When M'-YTaO₄ is calculated with r2SCAN+rVV10, the calculated energy band gap is 4.57 eV. In experiments on it, the optical gap is 5.1 eV (at an unstated temperature, from absorption and luminescence, on a powder). We ran rev-vdW-DF2 on AgAu₅Si (P4/mmm) and found that its calculated energy band gap is 0.00 eV. When BaRuB (P4/nmm) is calculated with vdW-DF3-opt2, the calculated energy band gap is 0.00 eV. We ran DFT (r2SCAN) on Zr₃Tc₂Ga (P3̄m1) and found that its calculated energy band gap is 0.00 eV. We ran HSE06+D3 on AgCuInGaTe₄ (I4̄) and found that its calculated energy band gap is 1.27 eV. We ran DFT (r2SCAN) on Hf₂TaGe₂ (P4/mbm) and found that its calculated energy band gap is 0.00 eV. We ran hybrid DFT (HSE06) on Ba3Nb16O23 (Cmmm) and found that its calculated energy band gap is 0.00 eV. When θ-Ni2Si (P63/mmc) is calculated with DFT (PBEsol), the calculated energy band gap is 0.00 eV. Measurements on Ni2Si (Pnma) find a band gap of 0 eV (metallic, no gap). When Sr₃Ge₂O₇ (P2₁/c) is calculated with hybrid DFT (HSE06), the calculated energy band gap is 5.29 eV. When Ba2ThS6 (P42/nmc) is calculated with r2SCAN+rVV10, the calculated energy band gap is 1.51 eV. When it is measured, the band gap is 2.46 eV (optical measurement). We ran HSEsol on Hg₂CdTeSe₂ (I4̄m2) (remark: without spin-orbit coupling) and found that its calculated energy band gap is 0.16 eV. We ran DFT (r2SCAN) on BaSiO₃ (C2/c) and found that its calculated energy band gap is 5.20 eV. We ran DFT (r2SCAN) on Li₄UO₅ (I4/m) and found that its calculated energy band gap is 2.36 eV. When Ni₂PdSi (P4/mmm) is calculated with DFT (r2SCAN), the calculated energy band gap is 0.00 eV. When Mg₂Ga₂Te₂S₃ (P3̄m1) is calculated with hybrid DFT (HSE06), the calculated energy band gap is 2.27 eV. When Zn₂GeSe₄ (I4̄2m) is calculated with G0W0 with spin-orbit coupling, the calculated energy band gap is 2.76 eV. We ran HSEsol on AgHg₂GaSe₂S₂ (Cm) and found that its calculated energy band gap is 0.55 eV. We ran DD-r2SCANH with spin-orbit coupling on ZnIn2Se2S2 (P-42m) and found that its calculated energy band gap is 2.38 eV. When Si₂Se (Cmcm) is calculated with DD-RSH-CAM with spin-orbit coupling, the calculated energy band gap is 0.72 eV. We ran DD-RSH-CAM with spin-orbit coupling on MgCd2ZnSe4 (I-4) and found that its calculated energy band gap is 2.72 eV. When Mg₄CdSe₅ (Cmc2₁) is calculated with TASK, the calculated energy band gap is 4.02 eV. We ran hybrid DFT (HSE06) on Mg₂HgCdS₄ (I4̄2m) and found that its calculated energy band gap is 2.63 eV. When Li₃ScO₃ (R3̄) is calculated with DFT (r2SCAN), the calculated energy band gap is 5.24 eV. We ran DFT (r2SCAN) on Cd₃BeTe₄ (P4̄3m) and found that its calculated energy band gap is 1.68 eV.